{"formula": "GaAl7N8", "sg": "P4/mmm", "xc": "HSE06@PBE", "calculated smallest valence-to-conduction band gap at the same k-point [eV]": 4.599}
{"formula": "InGaNSb", "sg": "P3m1", "case": "+3% biaxial strain in the (0001) plane, other dimensions held", "xc": "PBE", "remark": "doubtful", "mean magnitude of the group velocity on the Fermi surface [10⁵ m/s]": 4.003}
{"formula": "CoNiO2", "sg": "P2/m", "xc": "PBE", "cell volume per atom [Å³/atom]": 9.3}
{"formula": "InGa7Se7S", "sg": "P3m1", "case": "+2% uniaxial strain along [11-20]", "xc": "PBE+D3(BJ)", "lattice parameter along the a axis [angstrom]": 3.793, "cell length c [angstrom]": 31.88, "crystal density [g/cm3]": 4.905, "average nearest-neighbour interatomic distance [angstrom]": 2.477, "minimum first-shell distance around Se [angstrom]": 2.483, "longest Se–X distance (X = first-shell neighbor) [angstrom]": 2.501}
{"formula": "titanium molybdenum sulfide TiMo3S8", "sg": "P-6m2", "xc": "PBE+D3(BJ)", "calculated bandgap energy [eV]": 0.00}
{"formula": "Rh2O3(II)-type In2O3", "lab value": "a = 7.929, b = 5.482, c = 5.59 Å (powder, on the paper's own axes); In2O3 (bixbyite, Ia-3): density = 7.12 g/cm³ (theoretical density from X-ray cell)", "xc": "r2SCAN", "crystal density [g/cm3]": 7.427, "average nearest-neighbour interatomic distance [angstrom]": 2.146, "lattice parameter along the a axis [angstrom]": 7.991, "lattice parameter b [angstrom]": 5.527, "cell length c [angstrom]": 5.622, "min. NN distance for In [angstrom]": 2.139}
{"formula": "CuAu-I ordered InGaAs2", "sg": "P-4m2", "case": "+3% uniaxial strain along [110]", "xc": "LDA", "remark": "doubtful: it includes the strain energy of another functional's geometry", "E_strain [meV/atom]": 7.089}
{"formula": "IrHf2NbO8", "sg": "Cmm2", "case": "+2.4% uniaxial strain along [100], other dimensions held", "xc": "LDA", "average nearest-neighbour interatomic distance [angstrom]": 1.998, "minimum first-shell distance around Hf [angstrom]": 2.021, "longest Hf–X distance (X = first-shell neighbor) [angstrom]": 2.193}